Task: estimate the PBEsol result for TaSi2C3 (space group P3m1) (P = 6 GPa).
Answer: density of states N(E) averaged over approximately EF ± 0.4 eV 0.210 states/eV per atom

Task: estimate the r²SCAN+D3(BJ) result for In5GaSe6 (space group Cm).
Answer: hole effective mass (harmonic mean over directions) 0.230 m0

Task: estimate the r2SCAN result for YC2 (space group C2/m).
Answer: calculated energy gap 0.0 eV
In the lab, YC2 (I4/mmm) shows a band gap of 0 eV (a metal, no gap).

Q: What does PBEsol give for RuCo3Ge3Si (space group R3)?
A: The length of lattice vector a is 6.539 angstrom, the lattice constant c is 7.942 angstrom, the density ρ is 8.874 g/cc and the average nearest-neighbor distance is 2.331 angstrom.

Task: estimate the HSE06 result for Ruddlesden-Popper Sr2SnO4 (space group I4/mmm) ([110] axis strained by -3%, remaining dimensions unchanged).
Answer: calculated smallest valence-to-conduction band gap at the same k-point 5.177 eV, ΔE vs. the undeformed cell 9.216 meV atom⁻¹ and stress along the uniaxial loading direction (positive for tension) -6.715 GPa
Experimentally, unstrained Sr2SnO4 (Cmce) has an optical gap of 4.6 eV (roughly, at an unstated temperature, by optical absorption).

Task: estimate the HSE06 result for rocksalt LaN (space group Fm-3m) (P = 3 GPa).
Answer: calculated energy gap 0.6 eV

Task: estimate the PBEsol result for rutile GeO2 (space group P42/mnm) (+1% uniaxial strain along [100], other dimensions held).
Answer: lowest zone-centre optic mode frequency (negative when imaginary) 155.2 cm^-1, ⟨ε∞⟩ 4.451 and polarization-averaged long-wavelength refractive index 2.110
Experiment gives unstrained GeO2 (P42/mnm) an electronic permittivity of 4.4 (along c). Experiment gives unstrained GeO2 (crystalline, 6-coordinated Ge, P42/mnm) a refractive index of 2.016 (at 589 nm, mean over crystal directions if anisotropic).

Task: estimate the r2SCAN result for Ba2SnGeO6 (space group P4/mmm).
Answer: density ρ 7.132 g/cc, average nearest-neighbor distance 2.128 angstrom, length of lattice vector a 4.046 angstrom, lattice constant c 7.995 angstrom and average Ge-site bond length (6 nearest neighbors) 1.972 angstrom

Task: estimate the HSE06 result for wurtzite CdO (uniaxially strained by +2% along [11-20]).
Answer: calculated smallest valence-to-conduction band gap at the same k-point 1.106 eV
In the lab, unstrained CdO (phase not stated) shows a smallest direct gap of 2.28 eV (100 K, thermoreflectance).

Q: What does HSE06 give for PtPdCo3 (space group Imm2)?
A: The magnetization M is 1.3 μ_B/atom.

Task: estimate the PBEsol result for Ba2MgF6 (space group I4/mmm).
Answer: ΔHf -3.7 eV per atom

Q: What does HSE06 give for In3AsSb2 (space group P-3m1)?
A: The density of states N(E) averaged over approximately EF ± 0.4 eV is 0.428 states/eV per atom.

Task: estimate the LDA result for Ta2N (space group P-31m) (biaxially strained by -0.75% in the (0001) plane).
Answer: density of states N(E) averaged over approximately EF ± 0.2 eV 0.343 states/eV per atom, ΔE vs. the undeformed cell 2.160 meV atom⁻¹ and mean in-plane stress (negative in compression) -3.669 GPa

Q: What does PBEsol give for Sc5IrIn4 (space group P4/mmm)?
A: The atomic volume is 21 Å³/atom.

Q: What does MACE-MPA-0+D3(BJ) (machine-learned potential) give for Sn2TeS6 (space group P-31m)?
A: The atomic volume is 23 Å³/atom.

Q: What does mTASK give for Na2TlNbO4 (space group I-42m)?
A: The hole effective mass (harmonic mean over directions) is 2.085 m0.